{"compound": "alpha-strontium metatantalate", "method": "HSE", "remark": "without LO-TO splitting", "highest-frequency Γ mode without LO–TO splitting [cm-1]": 926}
{"compound": "Y2Ge3O9", "space_group": "P63/m", "method": "r²SCAN", "remark": "without LO-TO splitting", "highest-frequency Γ mode without LO–TO splitting [cm-1]": 923}
{"compound": "La2Si3O9", "space_group": "P63/m", "method": "HSE", "remark": "without LO-TO splitting", "highest-frequency Γ mode without LO–TO splitting [cm-1]": 1073}
{"compound": "NiZr(BO3)2", "space_group": "R-3", "method": "r²SCAN+U", "remark": "without LO-TO splitting", "highest-frequency Γ mode without LO–TO splitting [cm-1]": 1234}
{"compound": "ordered Hf0.75Ti0.25O2", "space_group": "I-42m", "method": "HSE", "remark": "without LO-TO splitting", "highest-frequency Γ mode without LO–TO splitting [cm-1]": 768}
{"compound": "Sr4Al6O12Se", "space_group": "I-43m", "method": "r²SCAN", "remark": "without LO-TO splitting", "highest-frequency Γ mode without LO–TO splitting [cm-1]": 937}
{"compound": "huttonite (thorium silicate)", "method": "r²SCAN", "remark": "without LO-TO splitting", "highest-frequency Γ mode without LO–TO splitting [cm-1]": 989}
{"compound": "spinel ZnIn2O4", "space_group": "Fd-3m", "method": "r²SCAN", "remark": "without LO-TO splitting", "highest-frequency Γ mode without LO–TO splitting [cm-1]": 595}
{"compound": "BaNiTeO6", "space_group": "P312", "method": "r²SCAN+U", "remark": "without LO-TO splitting", "highest-frequency Γ mode without LO–TO splitting [cm-1]": 696}
{"compound": "GaTaO4", "space_group": "Pnc2", "method": "r²SCAN", "remark": "without LO-TO splitting", "highest-frequency Γ mode without LO–TO splitting [cm-1]": 866}
{"compound": "barium aluminum oxide BaAl4O7", "space_group": "Pnma", "method": "r²SCAN", "remark": "without LO-TO splitting", "highest-frequency Γ mode without LO–TO splitting [cm-1]": 974}
{"compound": "YVO4", "space_group": "I41/amd", "method": "HSE", "remark": "without LO-TO splitting", "highest-frequency Γ mode without LO–TO splitting [cm-1]": 938, "measured": "highest zone-centre phonon 891.1 cm⁻¹ (Raman)"}